compound & space group & system & experiment & theory & remark & result \\
\hline
Ni$_{6}$Zn$_{2}$N & No. 225 & - & - & HSE06 & - & calculated bandgap energy 0.0 eV \\
PdAu & No. 8 & - & - & r2SCAN & - & cell volume per atom 16 Å³ per atom \\
YSc$_{3}$Al$_{4}$Si$_{4}$ & No. 8 & - & - & SevenNet-0 (machine-learned potential) & - & cell volume per atom 18 Å³ per atom \\
Y$_{2}$SSe$_{2}$ & No. 71 & - & - & r2SCAN & without LO-TO splitting & maximum zone-center phonon frequency (no LO-TO splitting) 266 1/cm \\
NiAs-type AlAs & No. 194 & - & - & PBEsol & - & electron-phonon resistivity at 300 K 35 uOhm cm \\
gamma-InSe & R3m & -2.4% uniaxial strain along [11-20] & - & LDA & - & cell volume per atom 28 Å³ per atom \\
Sn$_{2}$PtS$_{3}$Se$_{3}$ & No. 8 & - & - & rVV10 & - & harmonic mean of the directional hole effective masses 0.379 m0; shear modulus (VRH average) 22.08 GPa; Hill-averaged Young's modulus 55.90 GPa; ν$_{H}$ 0.266 \\
2H-Ge & - & - & Ge (Fd-3m): volume = 22.64 Å³/atom (298 K, diffraction) & LDA & - & cell volume per atom 22 Å³ per atom \\
PtPb$_{2}$ & No. 225 & on the lattice of PtIn2 & - & HSE06 & - & lowest optical phonon frequency at Γ (imaginary shown as negative) 129.5 1/cm \\
La$_{2}$OS$_{2}$ & No. 72 & - & - & MACE-MPA-0 (machine-learned potential) & - & cell volume per atom 22 Å³ per atom \\
CaZrP & No. 129 & - & - & r2SCAN & - & ρ × λ parallel to the c axis 485.7 10⁻¹⁶ Ω m² \\
CrAl$_{2}$ & No. 191 & - & - & HISS & - & cell volume per atom 13 Å³ per atom \\
Cd$_{3}$SnSe$_{4}$ & No. 121 & - & - & r2SCAN & - & lowest optical phonon frequency at Γ (imaginary shown as negative) 32.42 1/cm \\
Mg3VO4 & P2/c & - & - & optB88-vdW & doubtful: it includes the strain energy of another functional's geometry & heat of formation -2.8 eV per atom \\
Au$_{2}$In$_{2}$S$_{3}$Se & No. 5 & - & - & r2SCAN & doubtful & harmonic mean of the directional hole effective masses 1.067 m0 \\
Ti$_{3}$NbAl$_{4}$ & No. 5 & - & - & r2SCAN & - & Nb-site bond length averaged over the 12 nearest neighbours 2.870 Å \\